Simulation summary

## perovskite lanthanum yttriate, -2.4% biaxial strain in the (001) plane
PBEsol results
volume per atom: 14.5 Å³/atom

## dicobalt diphosphate [C2/m, No. 12]
HSE06 results
volume per atom: 10.9 Å³/atom
observed: volume = 11.36 Å³/atom (298 K, diffraction)

## CaAu2SiSTe3 [Cm]
PBEsol results
volume per atom: 27.5 Å³/atom

## gamma-Ge3N4 [Fd-3m]
r2SCAN results
lowest ω_opt(Γ) (< 0 if imaginary): 155.2 1/cm